Calculated properties

compound & symmetry & system & method & remark & result & measured \\
\hline
CdBeHg$_{2}$Te$_{4}$ & I$\bar{4}$2m & - & PBEsol & - & mean electron mass 0.04 m_e & - \\
Ag$_{2}$In & - & film, in (001) orientation,, t$_{film}$ ≈ 12 Å, surface ∥ parent {0001}_hex, Ga replacing the outermost In & BEEF-vdW & - & work function 4.52 eV & - \\
CaY$_{2}$Cu & P4/mmm & - & PBEsol & - & elastic constant C13 27.81 GPa; elastic constant C33 59.26 GPa; elastic constant C44 19.97 GPa; Poisson's ratio (Hill average) 0.291; longitudinal speed of sound in a polycrystal 3.998 km/s; transverse speed of sound in a polycrystal 2.170 km/s & - \\
VAl$_{12}$ (001) & Im$\bar{3}$ & 11.3 Å thick & r2SCAN+rVV10 & doubtful: the cells may be in different spin or electronic states, so their differences needn't come from the stated change & surface energy 1.33 J/m2 & - \\
CaCu$_{4}$Zn$_{2}$ & - & film, in (101) orientation,, thickness ≈ 8 Å, indices referred to the ordered cell & SCAN+rVV10 & - & work function 4.50 eV & - \\
K2PdS2 & Cmc21 & (010) surface, 5.7 Å film & r2SCAN+SOC & - & ionization energy 2.78 eV & - \\
MnAl$_{6}$ & Cmcm & $\mathrm{Au_{Mn}}$, on 1 of 4 sublattice sites & BEEF-vdW & - & density of states within about 0.4 eV of the Fermi level 0.343 states/eV per atom & - \\
In$_{2}$Al$_{3}$PAs$_{4}$ (010) & Cm & 4.1 Å thick & PBEsol & - & surface energy 0.60 J/m2 & - \\
YBO$_{2}$Se (100) & Cmc2$_{1}$ & 8.4 Å thick & vdW-DF & - & ionization energy 5.07 eV & - \\
HfSi$_{3}$Ge$_{3}$C$_{7}$ & Cm & - & r2SCAN & - & mean electron mass 0.43 m_e & - \\
MgCu$_{2}$SnSe$_{4}$ (110) & Pmn2$_{1}$ & 10.6 Å thick & HSE06 & - & ionization energy 5.55 eV & - \\
ScHfTaO$_{6}$ (100) & P4$_{2}$nm & 4.8 Å thick & HSEsol & - & ionization energy 8.88 eV & - \\
orthorhombic SrSnO3 & Pnma & - & GW (G0W0 from r2SCAN) & - & calculated widest gap near the Fermi level 3.916 eV; calculated gap between filled and empty levels 3.916 eV & band gap = 4.1 eV \\
Sr$_{4}$Pt$_{2}$Au & R$\bar{3}$m & $\mathrm{Ga_{Pt}}$, Ga doping level: 25% & MN15-L & - & density of states within about 0.4 eV of the Fermi level 0.633 states/eV per atom & - \\
Ta$_{2}$WMo$_{2}$Si$_{3}$ & C2/c & $\mathrm{Hf_{Ta}}$, on 1 of 8 sublattice sites & r2SCAN+SOC & doubtful: it includes the strain energy of another functional's geometry & substitution energy -0.21 eV & - \\
Mo$_{2}$AlSiGe$_{2}$ & Amm2 & - & r2SCAN & - & volume 14.6 Å³/atom & - \\
SrMo$_{15}$ & R$\bar{3}$m & near configuration & r2SCAN & - & density of states within about 0.4 eV of the Fermi level 0.599 states/eV per atom & - \\
Ti6Ir7Al16 & Fm-3m & neutral Ir vacancy (site 1 of 2), 29-atom cell, from the pure elements & MS-B86bl & doubtful: it includes the strain energy of another functional's geometry & defect formation energy 2.86 eV & - \\
PtCu$_{8}$ & I4/mmm & neutral $\mathrm{O_{i}}$, periodic cell with 27 atoms & PBEsol & - & density of states within about 0.4 eV of the Fermi level 0.320 states/eV per atom & - \\
ScPd$_{14}$Zn & P4/mmm & neutral $\mathrm{Zn_{Pd}}$ (site 3 of 5), supercell size: 32 atoms, reference: pure elements & PBEsol & - & defect formation energy -1.16 eV & - \\
Ta$_{3}$W$_{3}$Mo (11$\bar{2}$0) & R3m & 11.3 Å thick & PBEsol & - & surface energy 3.13 J/m2 & - \\
Ta$_{3}$Ru$_{4}$Al & R$\bar{3}$m & - & MACE-MPA-0 (machine-learned potential) & without LO-TO splitting & top optical phonon 289 cm-1 & - \\
V$_{4}$SiSb$_{2}$ (101) & I4/mcm & 10.5 Å thick & WC & doubtful: it includes the strain energy of another functional's geometry & surface energy 1.78 J/m2 & - \\
FeCo$_{6}$Ge & P$\bar{6}$m2 & - & PBEsol & - & density of states within about 0.4 eV of the Fermi level 1.262 states/eV per atom; spin polarisation near the Fermi level -37.37 %; largest spin moment on one atom 2.414 μB & - \\
K$_{2}$LiAlP$_{2}$ & Ibam & - & HSE06 & - & calculated widest gap near the Fermi level 2.659 eV; calculated gap between filled and empty levels 2.659 eV & - \\
IrPtSi & F-43m & (110) surface, 11.9 Å film & vdW-DF & doubtful: it includes the strain energy of another functional's geometry & surface energy 1.82 J/m2 & - \\
Ti$_{2}$V$_{3}$C$_{4}$ & C2/m & $\mathrm{Cr_{V}}$ (5-fold site), on 1 of 9 sublattice sites & PBEsol & - & substitution energy 0.97 eV & - \\
Hf$_{2}$Zr$_{2}$N$_{3}$ & P$\bar{1}$ & $\mathrm{O_{N}}$ (next to 2 Hf and 4 Zr), on 1 of 12 sublattice sites & HSE06 & - & density of states within about 0.4 eV of the Fermi level 0.316 states/eV per atom & - \\
SrMg3SnN4 & Cm & neutral N vacancy (site 4 of 4), 27-atom cell & PBEsol & - & net spin moment of the cell 0.906 μB; largest spin moment on one atom 0.047 μB & - \\
La$_{2}$PdSb$_{2}$ & P6$_{3}$mc & neutral $\mathrm{Pd_{i}}$, supercell size: 40 atoms, reference: pure elements & PET-OMAD-S (machine-learned potential) & - & defect formation energy -1.42 eV & - \\
Sc3Zr & P63/mmc & - & HSE06 & doubtful: it includes the strain energy of another functional's geometry & energy of formation 0.00 eV/atom & - \\
RhPdZnGa (110) & P4mm & 8.6 Å thick & r2SCAN & - & surface energy 1.38 J/m2 & - \\